Computed values

Within HSE06@PBE, YTaO4 (P-4m2) is found to have a theoretical minimum direct energy gap of 4.822 eV. Measurements on YTaO4 (C2/c) find a band gap of 5.0 eV (transmittance).
Within vdW-DF2, Cu3Au-type TaIr3 is found to have a theoretical band-gap energy of 0.0 eV.
Within PBE+D4, CuInTe2 (C2/m) is found to have a volume per atom of 25 A^3/atom. Measurements on CuInTe2 (I-42d) find a volume of 29.33 Å³/atom (diffraction).
Within DFT-LDA, YScNi2Ga10 (Pmmm) (+1.5% shear strain between [100] and [001]) is found to have an electronic density of states near the Fermi level (within about 0.4 eV) of 0.359 states/eV per atom, an E_strained − E_unstrained of 0.386 meV per atom and a τ_shear of 0.617 GPa.
MgZnO2 (Pm) was studied in HSE06@PBE, where its theoretical band-gap energy equals 3.4 eV. When Mg0.5Zn0.5O (alloy) is measured, the band gap is 4.5 eV (film, metastable solid solution).
RhCuAl2 (P4/mmm) (+2% biaxial strain in the (001) plane, other dimensions held) was studied in WC, where its theoretical band-gap energy equals 0.0 eV.
Within DFT-LDA, VTi3O8 (C222) (on the lattice of NbTi3O8) is found to have a largest local spin magnetic moment μ_spin of 0.835 Bohr magnetons.
SnSi2O6 (C222) (-2.4% uniaxial strain along [010]) was studied in DFT (PBEsol), where its E_strained − E_unstrained equals 1.493 meV per atom and its tension-positive uniaxial stress equals -1.057 GPa.